DFT results

formula, symmetry, system, functional, remark, result, lab value
A15 V3Sn, No. 223, -, PBEsol, -, DOS near E_F (about ±0.2 eV) 1.478 states/eV per atom, -
Fe2RhPd, P4/mmm, -, MACE-MPA-0 (machine-learned potential), not the ground state, G_VRH 66.10 GPa; E_Hill 174.5 GPa; c11 275.3 GPa; c12 58.33 GPa; c13 145.9 GPa; c33 208.3 GPa, -
MgSc2C2, No. 187, "under biaxial strain of +1% in the (0001) plane, other dimensions fixed", MACE-MPA-0 (machine-learned potential), -, minimum optical phonon frequency ω_min at the Γ point (imaginary modes negative) -86.44 cm-1, -
Nb3Ga2, P4/mbm, -, PBE, -, unit cell dimension a 6.937 Å; cell parameter along the c axis 3.519 Å; ρ 8.201 g cm⁻³; ⟨d_NN⟩ 2.587 Å, "a = 6.922, c = 3.5 Å (diffraction)"
ZrSi (zirconium monosilicide), No. 62, in the unit cell of TiSi, WC, -, computed VBM–CBM gap 0.00 eV, "unstrained ZrSi (B27, Pnma): band gap = 0 eV (metallic, no gap)"
cubic titanium carbide, -, -, PBEsol, -, ρ 5.023 g cm⁻³; ⟨d_NN⟩ 2.147 Å; unit cell dimension a 4.294 Å; average of the 6 shortest interatomic distances from the Ti site 2.147 Å, "density = 4.92 g/cm³ (face centered cubic), a = 4.31 Å (fcc, 298 K)"
ordered Si0.5Sn0.5, No. 186, 4 GPa, PBEsol, -, computed VBM–CBM gap 0.39 eV, -
NbMo3S7Se, No. 156, ε_biax = -1% in the (0001) plane, PBE+D3(BJ), -, unit cell dimension a 3.170 Å; cell parameter along the c axis 24.21 Å; ρ 5.392 g cm⁻³; ⟨d_NN⟩ 2.420 Å; shortest center-to-vertex distance in the Nb coordination polyhedron 2.437 Å; longest Nb–neighbour distance in the first coordination sphere 2.439 Å, -
TiNbW2Co8, No. 156, ε_biax = +0.75% in the (11-20) plane, PBEsol, -, DOS near E_F (about ±0.4 eV) 1.490 states/eV per atom; spin polarization near the Fermi level -3.03 %; max. atomic spin moment m_s 0.402 μB; energy relative to the unstrained structure 1.905 meV atom⁻¹; average in-plane stress (σ_xx + σ_yy)/2 (tensile > 0) 3.674 GPa, -
SnBiSbTe4, No. 160, -, HSE06, -, computed smallest valence-to-conduction band gap at the same k-point 0.571 eV, -
ordered Al0.5Ga1.5O3, No. 8, ε_biax = +1.5% in the (001) plane, PBEsol, -, energy relative to the unstrained structure 4.506 meV atom⁻¹; average in-plane stress (σ_xx + σ_yy)/2 (tensile > 0) 5.010 GPa, -
ordered Sn0.75Si0.25O2, No. 148, under uniaxial strain of +3% in the [11-20] direction, PBE, -, effective mass of electrons 0.14 m_e, -
NiCu4, R-3m, -2.4% uniaxial strain along [0001], WC, -, DOS near E_F (about ±0.2 eV) 0.472 states/eV per atom, -
LiNbCl6, R-3, -2.4% uniaxial strain along [0001], HSE06, -, computed VBM–CBM gap 3.00 eV, -
CaCr3Ni4O12, No. 204, -, PBE+U, -, unit cell dimension a 7.363 Å, -
AuInCl4, No. 12, -, LDA, -, effective mass of electrons 0.48 m_e, -
MgRuP2, No. 160, -, PET-OMat-S (machine-learned potential), -, minimum optical phonon frequency ω_min at the Γ point (imaginary modes negative) 63.94 cm-1, -
hexagonal molybdenum ditelluride, -, ε_biax = -1% in the (0001) plane, rev-vdW-DF2, -, unit cell dimension a 3.499 Å; cell parameter along the c axis 14.14 Å; ρ 7.782 g cm⁻³; ⟨d_NN⟩ 2.725 Å; shortest center-to-vertex distance in the Mo coordination polyhedron 2.725 Å; longest Mo–neighbour distance in the first coordination sphere 2.725 Å, "unstrained MoTe2 (P63/mmc): density = 7.7 g/cm³; unstrained MoTe2 (hexagonal, P63/mmc): a = 3.52, c = 13.97 Å"
TaReS4, No. 187, -, PBE, -, DOS near E_F (about ±0.2 eV) 0.719 states/eV per atom, -
InAl2, I4/mmm, -, PBE, -, ρ 4.631 g cm⁻³; ⟨d_NN⟩ 2.913 Å; unit cell dimension a 3.104 Å; cell parameter along the c axis 12.56 Å; average of the 12 shortest interatomic distances from the In site 3.134 Å, -
Au4ZrS4, No. 121, -, PBEsol, doubtful: the gap is so narrow that the bands may be crossed or inverted, computed smallest valence-to-conduction band gap at the same k-point 0.200 eV, -
ordered Hf0.5Zr0.5O2, No. 7, ε_biax = -1.5% in the (001) plane, PBEsol, -, effective mass of electrons 1.98 m_e, -
CdZnSnO4, Pmma, -, PBE, -, average volume per atom 13.4 Å^3/atom, -
TmCrB4, Pbam, -, PBE, -, unit cell dimension a 5.896 Å; lattice constant b 11.39 Å; cell parameter along the c axis 3.406 Å, -
KAgO, No. 139, -, PBE, -, computed smallest valence-to-conduction band gap at the same k-point 1.609 eV, -
CdHgSTe, No. 156, ε_biax = -0.8% in the (0001) plane, r2SCAN, -, average volume per atom 30.3 Å^3/atom, -
Li2Ga, Cmcm, -, r2SCAN, -, DOS near E_F (about ±0.2 eV) 0.213 states/eV per atom, -
SnF2 (stannous fluoride), No. 92, ε_biax = +2% in the (110) plane, PBE, -, energy relative to the unstrained structure 0.962 meV atom⁻¹; average in-plane stress (σ_xx + σ_yy)/2 (tensile > 0) 0.357 GPa, -
GeSc2Se4, -, "2D sheet, biaxial in-plane strain ε = +0.75%", rev-vdW-DF2, doubtful, electron affinity χ 5.15 eV, -
ScMoGa2, No. 25, -, PET-OMAD-S (machine-learned potential), -, average volume per atom 16.6 Å^3/atom, -
LiCuCl2, No. 166, -, PBE+D3(BJ), doubtful: it includes the strain energy of another functional's geometry, ΔE_f -1.11 eV per atom, -
InGa6AlN8, No. 6, -, PBEsol, -, shortest center-to-vertex distance in the In coordination polyhedron 2.093 Å; longest In–neighbour distance in the first coordination sphere 2.136 Å, -